Benchmark for thortveitite-type Mg2As2O7

Volume. Calculations give 11.83 Å³/atom with HSE06, 12.31 Å³/atom with PET-OMat-S (machine-learned potential), 11.96 Å³/atom with LAK, 11.88 Å³/atom with PBEsol, 11.7 Å³/atom with r2SCAN+rVV10, 12.37 Å³/atom with MACE-MPA-0 (machine-learned potential), 12.08 Å³/atom with MACE-MPA-0+D3(BJ) (machine-learned potential), 12.29 Å³/atom with PBE, 12.3 Å³/atom with SevenNet-0 (machine-learned potential), 11.72 Å³/atom with r2SCANh, 12.01 Å³/atom with SevenNet-0+D3(BJ) (machine-learned potential), 11.8 Å³/atom with PET-MAD-S 1.6 (machine-learned potential), 11.81 Å³/atom with r2SCAN+U and 11.81 Å³/atom with r2SCAN. In the lab it is 11.77 Å³/atom (diffraction).

Highest zone-center phonon (calculated without LO-TO splitting). Calculations give 948.3 cm⁻¹ with PET-OMat-S (machine-learned potential), 971.6 cm⁻¹ with PBEsol, 931.8 cm⁻¹ with PBE, 1008 cm⁻¹ with r2SCAN and 1033 cm⁻¹ with r2SCANh. Measurements give 1006 cm⁻¹ (powder, highest infrared absorption maximum).

Density. Calculations give 4 g/cm³ with r2SCAN+rVV10, 4 g/cm³ with r2SCANh, 3.97 g/cm³ with r2SCAN+U, 3.945 g/cm³ with PBEsol, 3.813 g/cm³ with PBE, 3.97 g/cm³ with r2SCAN and 3.96 g/cm³ with HSE06. In the lab it is 4.004 g/cm³ (thortveitite type, X-ray density) and 3.982 g/cm³ (thortveitite type, directly measured density).